Crystal, Symmetry, System, measured, Functional, Remark, Result
NbNiAl2(100), "I-4m2, No. 119", 5.7 Å thick layer, -, DFT (PBEsol), doubtful: it includes the strain energy of another functional's geometry, surface energy per unit area 2.1 J m⁻²
TaPt3SSe7, "P3m1, No. 156", -, -, PBE+D3(BJ), -, a-axis length 3.676 Å; lattice parameter c 20.89 Å
LaFe2Si2(101), "I4/mmm, No. 139", 15.0 Å thick layer, -, PET-OMat-S (machine-learned potential), -, surface energy per unit area 1.7 J m⁻²
Tl3As5O9, "P31m, No. 157", "2D sheet, thickness of 2 layers", -, rev-vdW-DF2, -, cleaving energy 1.3 J m⁻²
C15 MgZn2, Fd-3m, "neutral Mg vacancy, 24-atom cell", -, DFT (PBE), -, average DOS within approximately ±0.4 eV of the Fermi level 0.287 states/eV per atom
white tin (tin), -, "(100) face, 11.9 Å thick layer", "Sn (I41/amd): mean surface energy 0.685 J/m² (in Sn vapour, wire stretching)", SevenNet-l3i5 (machine-learned potential), -, surface energy per unit area 0.3 J m⁻²
GeBi2Te4, "R-3m, No. 166", -, "a = 4.318, c = 41.217 Å (300 K, powder XRD), density 7.54 g/cm³ (hexagonal, experimental density)", rev-vdW-DF2, -, a-axis length 4.359 Å; lattice parameter c 41.44 Å; volumetric mass density 7.313 g/cc; avg. NN distance rNN 3.047 Å; mean spacing of neighbouring layers 13.81 Å
Bi2Te2S, -, 2D sheet, -, DFT (PBE), -, EA 4.5 eV
Hf3Ti3O, "Cm, No. 8", "zirconium replacing hafnium (site 2 of 2), dopant: Zr, 16.7%", -, LAK, -, average DOS within approximately ±0.4 eV of the Fermi level 0.683 states/eV per atom
Li6CdZn, "R-3m, No. 166", "copper replacing lithium (next to 1 Cd, 10 Li and 3 Zn), 1 of 24 replaced", -, DFT (PBEsol), -, average DOS within approximately ±0.4 eV of the Fermi level 0.408 states/eV per atom
CoPtGeSi, Pmc21, "(010) surface, 12.1 Å film", -, r2SCAN meta-GGA, -, avg. NN distance rNN 2.301 Å; separation of the film's two opposite outermost atomic planes 10.63 Å; minimum atomic pair distance r_min 2.255 Å
Pt2SSe3, "P3m1, No. 156", "antimony replacing sulfur, 1 of 4 replaced", -, PBE+D3(BJ), -, a-axis length 3.747 Å; lattice parameter c 9.676 Å; mean distance between the dopant and its 3 nearest neighbours 2.650 Å; lattice volume change on a per-atom basis 2.686 %
M'-type yttrium tantalate(010), -, 5.5 Å thick layer, -, DFT (PBEsol), -, EA 2.9 eV
zincblende SnGe, -, -, -, DFT-LDA, -, average DOS within approximately ±0.4 eV of the Fermi level 0.063 states/eV per atom
SrI2, Fm-3m, -, -, r2SCAN meta-GGA, -, theoretical width of the largest electronic gap close to EF 3.587 eV; theoretical energy gap between occupied and unoccupied states 3.587 eV
YLuCl6, C2, -, -, PBE+D3(BJ), -, hole eff. mass (directional harmonic avg.) 1.477 mₑ; Voigt–Reuss–Hill shear modulus 5.83 GPa; E_Hill 15.10 GPa; highest Γ-point phonon frequency of the simulation cell 262.1 cm-1; formation energy referenced to the C2/m phases of YCl3 and LuCl3 0.115 meV per atom